DFT results

Crystal; Space group; System; Theory; Remark; Magnetization M [μ_B/atom]; measured
Ni3Cu; P4/mmm; -; PBEsol; -; 0.4; -
CoPt3; Pm-3m; +3.6% shear strain between [110] and [001]; r2SCAN; -; 0.8; unstrained Co0.25Pt0.75 (Pm-3m): saturation moment per atom = 0.61 μB
ordered Ti₀.₂Hf₀.₈; R3̄m, no. 166; -; r2SCAN; -; 0.7; -
MnGaSn; I4mm; -; TASK; not the ground state; 1.0; -
CoAu₃; R3̄m, no. 166; -; HSE06; -; 0.5; -
B2 MnPd; Pm3̄m, no. 221; -; mBEEF; not the ground state; 2.3; -
Sr₂MnO₂F₂; I4/mmm, no. 139; using the Sr₂CuO₂F₂ cell parameters; r2SCAN; -; 0.5; -
CsNdS2; P63/mmc; -; PBEsol+SOC; -; 0.7; -
CaMnS₂O₈; C2/m, no. 12; -; AM05; -; 0.4; -
WMoNiAl; F4̄3m, no. 216; using the TaMoNiAl cell parameters; HSE06; -; 0.2; -
Mn₇S₃Te₄; Imm2, no. 44; -; PBEsol; not the ground state; 2.4; -
HgMn₃STe₃; Amm2, no. 38; -; r2SCAN+rVV10; not the ground state; 1.9; -
WMn2Ga; Fm-3m; -; HSE06; -; 1.4; -
NbVF₆; I4/mmm, no. 139; +3% (001) biaxial strain; HSE06; -; 0.0; -
Sc₃TiAu₄; P4/mmm, no. 123; -; WC; -; 0.1; -
Pt₂Co₅NiGe₄; Fmm2, no. 42; -; MGGAC; -; 0.5; -